First-principles data

| compound | symmetry | system | method | calculated bandgap energy [eV] | measured |
|---|---|---|---|---|---|
| Cs2SnBr4I2 | I4/mmm | - | r2SCAN | 1.1 | Cs2SnBr4I2 (alloy, Fm-3m): band gap 1.63 eV (film, from diffuse reflectance spectra) |
| orthorhombic SrGd$_2$NiO$_5$ | Immm, orthorhombic | on the lattice of BaGd2NiO5 | PBEsol | 0.0 | - |